When LaLuS$_2$ (P4/mmm) is calculated with r2SCAN meta-GGA, the V/N is 22.6 Å3/atom.
When ZrTaSeTe3 (P3m1) (+0.5% biaxial strain in the (0001) plane) is calculated with rVV10, the V/N is 28.5 Å3/atom.
When ZrZnGe$_2$ (P4/nmm) is calculated with HSE06 hybrid DFT (remark: without LO-TO splitting), the highest Γ-point phonon frequency is 237 1/cm.
We ran r2SCAN meta-GGA on Ta$_3$Si$_4$ (I4/mmm) and found that its E$_f$ is -0.33 eV atom⁻¹.
In the lab, HgMoO4 (C2/c) shows a = 11.282, b = 6.055, c = 5.154 Å (structure determination, on the paper's own axes). When HgMoO4 (C2/c) (+2.4% uniaxial strain along [100]) is calculated with r2SCAN meta-GGA (remark: doubtful: two programs disagree under PBEsol), the unit-cell edge length a is 11.55 angstrom.
We ran r2SCAN meta-GGA on Sr$_2$Au$_2$NiO$_2$Se$_2$ (I4/mmm) (remark: doubtful) and found that its V/N is 17.9 Å3/atom.
When MgZn$_2$O$_3$ (I4/mmm) is calculated with WC, the V/N is 9.7 Å3/atom.
We ran DFT-LDA on ordered Sc$_{0.5}$Al$_{0.25}$Ga$_{0.25}$N (C2/m) (+1.2% biaxial strain in the (001) plane) and found that its V/N is 9.9 Å3/atom.
We ran HSE06 hybrid DFT on PbTiO3 (P21/m) (+3% biaxial strain in the (100) plane) and found that its calculated smallest direct gap is 4.258 eV, its ΔE vs. the undeformed cell is 7.778 meV per atom and its mean in-plane normal stress in the tension-positive convention is 2.592 GPa.
When Bi4Se3O4 (Amm2) is calculated with HSE06 hybrid DFT, the calculated smallest direct gap is 1.642 eV.
We ran vdW-DF3-opt2 on MgY$_3$O (Pm$\bar{3}$m) and found that its V/N is 22.1 Å3/atom.
When WNb2C2Si (P63/mmc) is calculated with PBEsol+DMFT, the largest paramagnetic-state d-shell local moment at long times is 0.093 μ_B, the largest instantaneous d-shell magnetic moment is 1.696 μ_B and the ratio of the quasiparticle effective mass to the band mass is 1.046.
We ran GGA-PBEsol on Na$_2$LiIrBr$_6$ (P$\bar{3}$m1) and found that its average electron effective mass is 0.89 m₀.
We ran r2SCAN meta-GGA on YLuV$_2$O$_8$ (I$\bar{4}$) and found that its average electron effective mass is 2.66 m₀.
We ran r2SCAN meta-GGA on CoBi$_2$O$_6$ (P$\bar{3}$1m) (remark: doubtful: two programs disagree under PBEsol) and found that its density of states within about 0.2 eV of the Fermi energy is 0.278 states/eV per atom and its spin polarization P close to the Fermi level is -94.07 %.
We ran PET-MAD-S 1.6 (machine-learned potential) on ordered In$_{0.25}$Ga$_{0.5}$Al$_{0.25}$As (P3m1) and found that its V/N is 24.2 Å3/atom.
When Hf$_3$Zn (Pm$\bar{3}$m) is calculated with HSE06 hybrid DFT, the polycrystalline P-wave velocity is 3.694 km/s, the transverse wave speed c$_T$ in a polycrystalline solid is 2.007 km/s and the elastic Debye temperature θ$_D$ is 244.7 K.
When ordered GeS$_{0.5}$Se$_{0.25}$Te$_{0.25}$ (Cm) (at 1 GPa) is calculated with MACE-MPA-0 (machine-learned potential), the V/N is 22.9 Å3/atom.
We ran SCAN+rVV10 on Rb4OBrI (No. 107) and found that its E$_f$ is -1.65 eV atom⁻¹.
We ran LDA (VWN) on ordered PdNi$_2$Zn$_{0.5}$Cd$_{2.5}$ (I4/mmm) (at 4.5 GPa) and found that its density of states within about 0.4 eV of the Fermi energy is 0.411 states/eV per atom.
When La6InAgZn4 (I4/mmm) is calculated with MACE-MPA-0 (machine-learned potential), the polycrystalline shear modulus in the Voigt-Reuss-Hill approximation is 21.01 GPa, the VRH Young's modulus is 54.49 GPa, the elastic stiffness c11 is 78.21 GPa, the elastic stiffness c12 is 19.40 GPa, the elastic stiffness c13 is 36.61 GPa and the elastic stiffness c33 is 60.81 GPa.
We ran mTASK on ZrPbPtS$_6$ (P3m1) and found that its average electron effective mass is 0.67 m₀.
When ordered Ga$_{0.5}$In$_{0.5}$S (R3m) is calculated with PET-OMat-S (machine-learned potential), the frequency of the lowest Γ-point optical mode (negative values denote imaginary frequencies) is 49.09 1/cm.
We ran r2SCAN+D3(BJ) on SnPtS$_3$Se (Cm) (+1% uniaxial strain along [001]) and found that its V/N is 22.2 Å3/atom.
As measured, unstrained HfO2 (monoclinic, P21/c) has a thermal conductivity of 1.14 W/(m K). We ran GGA-PBEsol on monoclinic hafnium oxide (P2$_1$/c) (-2.4% uniaxial strain along [100]) and found that its frequency of the lowest Γ-point optical mode (negative values denote imaginary frequencies) is 132.6 1/cm, its average lattice thermal conductivity at 300 K is 13.73 W/(m K) and its average κ$_L$ at 300 K (isotopically pure) is 13.79 W/(m K).
We ran HSE06+D3(BJ) on Lu$_3$BiO$_4$Br$_4$ (I4mm) and found that its E$_f$ is -2.70 eV atom⁻¹.
We ran DFT-LDA on ordered AgGe$_{0.5}$Sn$_{0.5}$ (P4/mmm) and found that its E$_f$ is 0.13 eV atom⁻¹.
We ran HSE06 hybrid DFT on HfMoNi2Ge4 (P4mm) and found that its spin polarization P close to the Fermi level is -18.42 % and its largest local magnetic moment (spin contribution) is 0.564 μ_B.
We ran HISS+SOC on L21 HfPd$_2$Sn and found that its frequency of the lowest Γ-point optical mode (negative values denote imaginary frequencies) is 98.29 1/cm.
We ran GGA-PBEsol on KLi$_2$Bi (R$\bar{3}$m) (remark: without LO-TO splitting) and found that its highest Γ-point phonon frequency is 356 1/cm.
We ran PET-MAD-S 1.6 (machine-learned potential) on tetragonal molybdenum digermanide (remark: without LO-TO splitting) and found that its highest Γ-point phonon frequency is 252 1/cm.
When Rb$_2$ThPbS$_4$ (P2/m) is calculated with r2SCAN meta-GGA, the average electron effective mass is 0.88 m₀.